With DFT (LDA), we obtain for HfSiO4 [I41md] (at 15 GPa) a mean electron effective mass of 1.40 electron masses.
With DFT-PBEsol, we obtain for Sn2CO6 [C222] a calculated smallest direct gap of 1.619 eV.
Experiment gives PbS0.5Se0.5 (alloy, Fm-3m) a band gap of 0.33 eV (300 K). Calculations on Pb2SSe [P4/nmm] with vdW-DF yield a calculated band gap of 0.80 eV.
Calculations on V3MoO6 [No. 146] ((0001) in-plane biaxial strain of +0.8%) with PET-OMat-S (machine-learned potential) yield an energy relative to the unstrained cell of 1.236 meV/atom and a mean in-plane stress, positive in tension of 2.213 GPa.
With DFT-PBE, we obtain for Sr2CdAlBi4 [No. 119] ((001) in-plane biaxial strain of -1.5%) a density of states within about 0.2 eV of the Fermi level of 0.238 states/eV per atom, an energy relative to the unstrained cell of 3.326 meV/atom and a mean in-plane stress, positive in tension of -1.112 GPa.
Calculations on BiPO4 [No. 63] with LAK yield a hole mass (harmonic mean over directions) of 0.752 m_e.
Calculations on HfTi2NiSi4 [No. 6] ((100) in-plane biaxial strain of +0.75%) with DFT-r2SCAN yield a lattice constant a of 4.889 Å, a lattice constant b of 3.721 Å, a lattice constant c of 6.838 Å, a density of 6.032 g/cm³, a mean distance to the nearest neighbour of 2.416 Å and a shortest distance from Ti to its first shell of neighbours of 2.584 Å.
Experimentally, unstrained Cs3Sb (alloy, Fd-3m) has a band gap of 1.6 eV (300 K). Calculations on cubic Cs3Sb [No. 225] ((110) in-plane biaxial strain of +0.8%) with PBE+D3(BJ) yield a calculated smallest direct gap of 1.142 eV.
Calculations on ordered K0.5Na0.5I [No. 166] ((0001) in-plane biaxial strain of +3%) with DFT-PBEsol yield a lattice constant a of 4.855 Å, a lattice constant c of 22.67 Å, a density of 3.400 g/cm³, a mean distance to the nearest neighbour of 3.333 Å, a shortest distance from Na to its first shell of neighbours of 3.282 Å and a longest distance from Na to its first shell of neighbours of 3.282 Å.
With SevenNet-l3i5 (machine-learned potential), we obtain for VMoN2 [No. 156] (remark: without LO-TO splitting) a highest zone-center phonon frequency of 683 cm⁻¹.
As measured, AgSbSe2 (Fm-3m) at ambient pressure has a band gap of 0.58 eV (298 K). Calculations on AgSbSe2 [No. 156] (P = 6 GPa) with AM05 yield a calculated band gap of 0.24 eV.
With DFT-PBEsol, we obtain for ordered Hf0.25Ti0.75O2 [No. 12] (+3% uniaxial strain parallel to [010]) a hole mass (harmonic mean over directions) of 1.981 m_e, an energy relative to the unstrained cell of 10.67 meV/atom and a uniaxial stress, positive in tension of 10.49 GPa.
With DFT-r2SCAN, we obtain for In2GaSb3 [P-3m1] a volume of 26.6 Å³ per atom.
Calculations on SiGe5N8 [Pm] (+3% biaxial strain in the (001) plane, other dimensions held) with DFT-PBE (remark: doubtful) yield a hole mass (harmonic mean over directions) of 1.403 m_e and an energy relative to the unstrained cell of 27.98 meV/atom.
Experiment gives Ti (P6/mmm) a shear modulus of 60 GPa (polycrystal, resonant ultrasound) and a Young's modulus of 152 GPa (polycrystal, resonant ultrasound). Experiment gives Ti (P63/mmc) a Poisson's ratio of 0.321 (isotropic). Calculations on omega-phase Ti with DFT-PBEsol yield a density of states within about 0.2 eV of the Fermi level of 0.962 states/eV per atom, a mean Fermi velocity of 2.347 10⁵ m/s, a shear modulus (Hill average) of 64.29 GPa, a Young's modulus (Hill average) of 163.6 GPa, an energy relative to the hcp structure of -13.83 meV/atom and a Poisson's ratio (Hill average) of 0.273.
With DFT-PBEsol, we obtain for CSi3O8 [No. 65] a transverse speed of sound in a polycrystal of 5.513 km/s and an elastic Debye temperature of 934.6 K.
Calculations on FeSnS3 [No. 160] with vdW-DF-C09 (remark: not the ground state) yield a volume of 18.4 Å³ per atom.
Calculations on YSc6InN8 [No. 12] (P = 12 GPa) with DFT-PBE yield a mean electron effective mass of 0.26 electron masses.
Calculations on LaYAl2O6 [No. 121] with DFT-PBEsol yield a hole mass (harmonic mean over directions) of 1.039 m_e.
Calculations on Ta3W2C5 [C2/m] (-4.5% biaxial strain in the (001) plane) with DFT-PBEsol yield a lattice constant a of 9.879 Å, a lattice constant b of 2.969 Å, a lattice constant c of 7.880 Å, a density of 15.99 g/cm³, a mean distance to the nearest neighbour of 2.129 Å and a shortest distance from Ta to its first shell of neighbours of 2.125 Å.
With DFT-PBEsol, we obtain for IrCu3Al8 [No. 5] a volume of 14.8 Å³ per atom.
Calculations on IrAl6 [I4/mmm] with DFT-PBEsol yield a formation energy of -0.26 eV per atom.
With DFT-PBEsol, we obtain for BaHCl [No. 194] (remark: doubtful) a lattice constant c of 7.948 Å.
With DFT-PBEsol, we obtain for InGa2AlO6 [No. 8] (+1% uniaxial strain parallel to [010]) a hole mass (harmonic mean over directions) of 2.796 m_e, an energy relative to the unstrained cell of 0.836 meV/atom and a uniaxial stress, positive in tension of 2.432 GPa.
When unstrained Sb2Te3 (rhombohedral, R-3m) is measured, the highest zone-centre phonon is 165 cm⁻¹ (Raman spectroscopy). With DFT (LDA), we obtain for Sb2Te3 [No. 166] (-0.75% uniaxial strain parallel to [11-20]) (remark: without LO-TO splitting) a highest zone-center phonon frequency of 168 cm⁻¹.
With PET-MAD-S 1.6 (machine-learned potential), we obtain for InAuS [Cmme] a highest zone-centre vibration of the computed cell of 345.2 cm⁻¹.
With SCAN, we obtain for ordered Zr0.5Ti0.5N [No. 166] a density of states within about 0.2 eV of the Fermi level of 0.394 states/eV per atom and a mean Fermi velocity of 6.815 10⁵ m/s.
With r2SCAN+rVV10, we obtain for Nb2CN [Imm2] a density of states within about 0.2 eV of the Fermi level of 0.508 states/eV per atom and a mean Fermi velocity of 3.477 10⁵ m/s.
In the lab, MgNb2O6 (Pbcn) shows a formation enthalpy of -2576 kJ/mol, or -2.966 eV/atom (powder, DSC heat of reaction of MgO with Nb2O5). With DFT (LDA), we obtain for MgNb2O6 [No. 136] (remark: doubtful: it includes the strain energy of another functional's geometry) a formation energy of -3.20 eV per atom.
With DFT-PBE, we obtain for SnZnSe2 [R-3m] a density of states within about 0.2 eV of the Fermi level of 0.083 states/eV per atom, a shear modulus (Hill average) of 23.40 GPa, a Young's modulus (Hill average) of 61.89 GPa, an elastic constant C11 of 84.69 GPa, an elastic constant C12 of 44.39 GPa and an elastic constant C13 of 42.94 GPa.
With DFT-PBEsol, we obtain for BaMgSe2O7 [No. 40] (remark: doubtful: it includes the strain energy of another functional's geometry) a formation energy of -1.59 eV per atom.
Calculations on Li2TaNbO6 [No. 146] (R3-type order, 77% pairs of dissimilar atoms) with DFT-PBEsol yield a formation energy of -2.68 eV per atom.